DFT results

Q: What does PBE give for TaNb2VSi4 [Pmm2, orthorhombic]?
A: The mean density of states in a window of roughly ±0.2 eV centred on E_F is 0.439 states/eV per atom.

Q: What does PBE give for Ag5V4 [I4/mmm, tetragonal]?
A: The mean density of states in a window of roughly ±0.2 eV centred on E_F is 0.656 states/eV per atom.

In experiments on unstrained Co0.75Mn0.25 (alloy, Fm-3m), the ordered moment is 0.6 μB (for Co, average moment).
Q: What does revPBE give for Co3Mn [P4/mmm, tetragonal] (-2% biaxial strain parallel to (001))?
A: The mean density of states in a window of roughly ±0.2 eV centred on E_F is 0.823 states/eV per atom, the ⟨v_F⟩ is 2.750 10⁵ m/s, the electron spin polarization in an energy window around E_F is -55.70 %, the largest single-site spin moment (m_max) is 3.284 Bohr magnetons, the E_strain is 6.630 meV atom⁻¹ and the avg. in-plane stress (+ = tension) is -4.003 GPa.

Task: estimate the PBE result for HfSi3C2Ge2 [P3m1, trigonal] (remark: doubtful).
Answer: mean density of states in a window of roughly ±0.2 eV centred on E_F 0.116 states/eV per atom

Q: What does PBE give for Pt [Fm-3m, cubic]?
A: The mean density of states in a window of roughly ±0.2 eV centred on E_F is 1.887 states/eV per atom and the ⟨v_F⟩ is 4.028 10⁵ m/s.

Task: estimate the PBE result for SnSi3C2Ge2 [Cm, monoclinic] (-1% uniaxial strain parallel to [001]).
Answer: mean density of states in a window of roughly ±0.2 eV centred on E_F 0.088 states/eV per atom

Task: estimate the WC+SOC result for InAgLi2 [Fm-3m, cubic].
Answer: mean density of states in a window of roughly ±0.2 eV centred on E_F 0.304 states/eV per atom and ⟨v_F⟩ 10.85 10⁵ m/s

Q: What does PBEsol give for Al5Nb3 [Pmmm, orthorhombic]?
A: The mean density of states in a window of roughly ±0.2 eV centred on E_F is 0.521 states/eV per atom.

Task: estimate the LDA result for Co2LaB2 [I4/mmm, tetragonal].
Answer: mean density of states in a window of roughly ±0.2 eV centred on E_F 0.452 states/eV per atom

Q: What does PBE give for MgGePBi [R3m, rhombohedral]?
A: The mean density of states in a window of roughly ±0.2 eV centred on E_F is 0.373 states/eV per atom and the ⟨v_F⟩ is 7.176 10⁵ m/s.

Q: What does PBEsol give for W3Nb [Cmmm, orthorhombic] (+3% biaxial strain parallel to (001))?
A: The mean density of states in a window of roughly ±0.2 eV centred on E_F is 0.428 states/eV per atom, the E_strain is 38.79 meV atom⁻¹ and the avg. in-plane stress (+ = tension) is 12.33 GPa.

Task: estimate the LDA result for PdNi3Si4 [Pm, monoclinic] (+2.4% uniaxial strain parallel to [010]).
Answer: mean density of states in a window of roughly ±0.2 eV centred on E_F 0.267 states/eV per atom

Task: estimate the LDA result for a nanosheet of ZrTe2.
Answer: mean density of states in a window of roughly ±0.2 eV centred on E_F 0.338 states/eV per atom

Q: What does r2SCAN give for TaRu2N3 [P-3m1] (at 9 GPa) (remark: doubtful)?
A: The mean density of states in a window of roughly ±0.2 eV centred on E_F is 0.216 states/eV per atom.

When Au (Fm-3m) is measured, the plasma energy is 8.6 eV (Drude fit to optical data).
Q: What does PBEsol give for face-centered cubic Au?
A: The mean density of states in a window of roughly ±0.2 eV centred on E_F is 0.285 states/eV per atom, the ⟨v_F⟩ is 13.35 10⁵ m/s, the polarization-averaged intraband plasma energy is 8.891 eV and the bulk resistivity × MFP, directional mean is 8.439 10⁻¹⁶ Ω m².

Q: What does rSCAN give for fcc Ir [Fm-3m]?
A: The mean density of states in a window of roughly ±0.2 eV centred on E_F is 0.888 states/eV per atom and the ⟨v_F⟩ is 8.123 10⁵ m/s.

Q: What does revPBE give for Bi2MnFeO6 [R3]?
A: The mean density of states in a window of roughly ±0.2 eV centred on E_F is 0.485 states/eV per atom, the electron spin polarization in an energy window around E_F is -70.68 % and the largest single-site spin moment (m_max) is 3.588 Bohr magnetons.

Q: What does PW91 give for TiW4CN4 [P3m1, trigonal]?
A: The mean density of states in a window of roughly ±0.2 eV centred on E_F is 0.514 states/eV per atom.

Q: What does PBE+rVV10L give for Sc2AgNaTe2Se2 [P4/mmm, tetragonal] (+5.4% [110]/[001] shear strain)?
A: The mean density of states in a window of roughly ±0.2 eV centred on E_F is 0.265 states/eV per atom, the E_strain is 4.106 meV atom⁻¹ and the shear stress component is 1.020 GPa.

Q: What does PBE give for Ag3Hf [Pm-3m, cubic]?
A: The mean density of states in a window of roughly ±0.2 eV centred on E_F is 1.166 states/eV per atom, the ⟨v_F⟩ is 3.352 10⁵ m/s, the polycrystalline shear modulus in the Voigt-Reuss-Hill approximation is 23.48 GPa, the E_VRH is 65.49 GPa, the elastic stiffness c11 is 117.9 GPa and the elastic stiffness c12 is 96.24 GPa.

Q: What does PBE give for a nanosheet of TaHfSe4 (biaxial in-plane strain ε = -3%)?
A: The mean density of states in a window of roughly ±0.2 eV centred on E_F is 0.374 states/eV per atom, the E_strain is 20.52 meV atom⁻¹ and the average in-plane stress (tensile positive) is -3.006 N/m.

Task: estimate the PBEsol result for GaBSb2 [P3m1, trigonal].
Answer: mean density of states in a window of roughly ±0.2 eV centred on E_F 0.097 states/eV per atom

Task: estimate the PBE result for Ge5Si2C [P3m1, trigonal] (+1.5% uniaxial strain parallel to [11-20]) (remark: doubtful).
Answer: mean density of states in a window of roughly ±0.2 eV centred on E_F 0.063 states/eV per atom

Q: What does LDA give for Pt3Fe2 [R-3m, rhombohedral] ((0001)-plane biaxial strain: -1.5%, cell clamped out of plane)?
A: The mean density of states in a window of roughly ±0.2 eV centred on E_F is 1.231 states/eV per atom, the electron spin polarization in an energy window around E_F is 0.50 %, the largest single-site spin moment (m_max) is 2.140 Bohr magnetons, the E_strain is 11.17 meV atom⁻¹ and the avg. in-plane stress (+ = tension) is -9.239 GPa.